DFT results

La4As2TeS (Imma), (110) surface, 6.1 Å film | r2SCAN meta-GGA | theoretical band-gap energy: 0.00 eV
CaZnGe (P-62m), (10-10) surface, 17.9 Å film | r²SCAN+SOC | theoretical band-gap energy: 0.00 eV
cadmium metagermanate perovskite (Pnma), (100) surface plane, d_slab = 10.6 Å | HSE06 hybrid DFT | theoretical band-gap energy: 2.74 eV
LaNiAgSi2 (P4/nmm), (100) surface, 6.3 Å film | vdW-DF3-opt1 | theoretical band-gap energy: 0.00 eV
HfAgGe2 (P4/nmm), (100) surface, 9.6 Å film | rev-vdW-DF2 | theoretical band-gap energy: 0.00 eV
Ni₂Pt₆Nb, thin film exposing the (100) face, slab thickness of about 11 Å, indexed in the ordered cell, Pt atoms nearest the surface replaced with Au | HSE06 hybrid DFT | theoretical band-gap energy: 0.00 eV
cubic CuCo₄Se₈ (F-43m) | vdW-DF3-opt2 | theoretical band-gap energy: 0.00 eV
tetragonal Rh₂PrSi₂ (I4/mmm), (100) surface plane, d_slab = 4.0 Å | DFT (PBEsol) | theoretical band-gap energy: 0.00 eV [experiment: bulk Rh2PrSi2 (ThCr2Si2-type body-centred tetragonal, I4/mmm): band gap = 0 eV (metallic, no gap)]
trigonal KRbGeF₆ (P3m1) | DFT (PBEsol) | theoretical band-gap energy: 6.02 eV
monoclinic Zr₈N₃O₂ (C2/m), (110) surface plane, d_slab = 11.0 Å | HSE06 hybrid DFT | theoretical band-gap energy: 0.00 eV
orthorhombic Bi₂SnAu (Pmmn), (100) surface plane, d_slab = 5.9 Å | r2SCAN meta-GGA | theoretical band-gap energy: 0.00 eV
hexagonal ZnAg₄Sr (P-6m2) | DFT (PBEsol) | theoretical band-gap energy: 0.00 eV
Mg3Y2Au2 (Cmmm) | HISS+SOC | theoretical band-gap energy: 0.00 eV
cubic Cr₁₆V₅Ti₃ (P-43m) | r2SCAN meta-GGA | theoretical band-gap energy: 0.00 eV
monoclinic Al₄Se₃S₃ (Cm) | r²SCAN+D3(BJ) | theoretical band-gap energy: 2.71 eV
Ru₆V₅Mg, thin film exposing the (001) face, thickness ≈ 13 Å, indexed as {110} in the underlying cubic cell, Os substituted for the outermost Ru | HSE03 | theoretical band-gap energy: 0.00 eV